Simulation summary

Calculations on B2 AlRu (+2.4% biaxial (001) strain at constant perpendicular cell length) with GGA-PBEsol yield a D(E) averaged from about 0.2 eV below to about 0.2 eV above EF of 0.840 states/eV per atom, a mean magnitude of the group velocity on the Fermi surface of 5.298 10⁵ m/s, a Drude plasma energy ħω_p averaged over directions of 7.588 eV, a Drude ħω_p (ab-plane component) of 7.576 eV, a Drude plasma frequency for light polarized along c of 7.612 eV and a (ρλ)_avg over directions of 5.689 10⁻¹⁶ Ω m².
With rSCAN, we obtain for TaCu2Ga in Fm-3m (remark: doubtful) a D(E) averaged from about 0.2 eV below to about 0.2 eV above EF of 0.404 states/eV per atom.
Calculations on Al3CuPt in P3m1, No. 156 (in the NiCuAl3 lattice) with GGA-PBEsol yield a D(E) averaged from about 0.2 eV below to about 0.2 eV above EF of 0.194 states/eV per atom, a Drude plasma energy ħω_p averaged over directions of 5.614 eV, a Drude ħω_p (ab-plane component) of 5.883 eV, a Drude plasma frequency for light polarized along c of 5.032 eV, a (ρλ)_avg over directions of 15.05 10⁻¹⁶ Ω m² and an in-plane ρλ product of 13.84 10⁻¹⁶ Ω m².
As measured, ScB2 (P6/mmm) at ambient pressure has a Young's modulus of 480 GPa (experiment quoted from Levchenko et al.). Calculations on AlB2-type ScB2 in P6/mmm, No. 191 (under 20 GPa pressure) with GGA-PBEsol yield a D(E) averaged from about 0.2 eV below to about 0.2 eV above EF of 0.290 states/eV per atom, a mean magnitude of the group velocity on the Fermi surface of 6.302 10⁵ m/s, a VRH shear modulus G of 244.9 GPa, a Young's modulus E in the Hill approximation of 565.9 GPa, an elastic stiffness c11 of 635.1 GPa and an elastic stiffness c12 of 89.92 GPa.
Calculations on NbVCN in R3m, No. 160 with GGA-PBEsol yield a D(E) averaged from about 0.2 eV below to about 0.2 eV above EF of 0.424 states/eV per atom, a mean magnitude of the group velocity on the Fermi surface of 4.659 10⁵ m/s, a Drude plasma energy ħω_p averaged over directions of 5.198 eV, a Drude ħω_p (ab-plane component) of 5.711 eV, a Drude plasma frequency for light polarized along c of 3.979 eV and a (ρλ)_avg over directions of 9.273 10⁻¹⁶ Ω m².
Calculations on In2CuAg in P3m1, No. 156 with WC yield a D(E) averaged from about 0.2 eV below to about 0.2 eV above EF of 0.360 states/eV per atom.
Calculations on ε-ZrH2 with r2SCAN meta-GGA yield a D(E) averaged from about 0.2 eV below to about 0.2 eV above EF of 0.199 states/eV per atom, a mean magnitude of the group velocity on the Fermi surface of 4.510 10⁵ m/s, a Drude plasma energy ħω_p averaged over directions of 3.741 eV, a Drude ħω_p (ab-plane component) of 3.716 eV, a Drude plasma frequency for light polarized along c of 3.793 eV and a (ρλ)_avg over directions of 19.39 10⁻¹⁶ Ω m².
Calculations on LaB6 in Pm-3m, No. 221 (under 5 GPa pressure) with WC yield a D(E) averaged from about 0.2 eV below to about 0.2 eV above EF of 0.126 states/eV per atom.